Computed values

According to SevenNet-l3i5 (machine-learned potential), Mn2Ta2O7 in Fd-3m, #227 ((001) in-plane biaxial strain of +0.8%) (remark: not the ground state) has an E(ε) − E(0) of 1.497 meV per atom and a ⟨σ∥⟩ (tension positive) of 2.345 GPa.
As measured, BaZr0.5Sn0.5O3 (alloy, Pm-3m) has a band gap of 4.2 eV (UV-vis diffuse reflectance at room temperature). According to HSE06@PBE, Ba2ZrSnO6 in Fm-3m, #225 has a calculated E_gap of 5.52 eV.
According to DFT-PBEsol, KSrHfBiO6 in F-43m, #216 ((001) in-plane biaxial strain of +1.5%) has a volume of 14.5 A^3/atom.
According to DFT-r2SCAN, WTa3Se4Te4 in P3m1, #156 (remark: doubtful) has a density of states N(E) averaged over approximately EF ± 0.4 eV of 0.545 states/eV per atom.
According to PBE+D3(BJ), GaAl4P5 in Imm2, #44 (uniaxial strain ∥ [010]: +1%) has a directionally averaged hole effective mass (harmonic mean) of 0.322 m_0.
At the SevenNet-l3i5 (machine-learned potential) level, K3CrF7 in P4/mbm, #127 (uniaxial strain ∥ [100]: +3%) shows an E(ε) − E(0) of -1.329 meV per atom and a uniaxial stress σ (positive in tension) of 0.296 GPa.
At the DFT-PBE level, GeSi3 in P3m1 (-1.5% biaxial strain in the (0001) plane) shows a cell parameter a of 3.844 Å, a unit cell dimension c of 6.478 Å, a crystal density of 3.142 g/cm3, an average distance from each atom to its closest neighbor of 2.369 Å, a shortest Ge–neighbor distance in the first coordination shell of 2.383 Å and a maximum first-shell bond length around germanium of 2.435 Å.
According to GFN1-xTB (tight binding), SiSn in P-6m2, #187 has an elastic constant C44 of 20.04 GPa.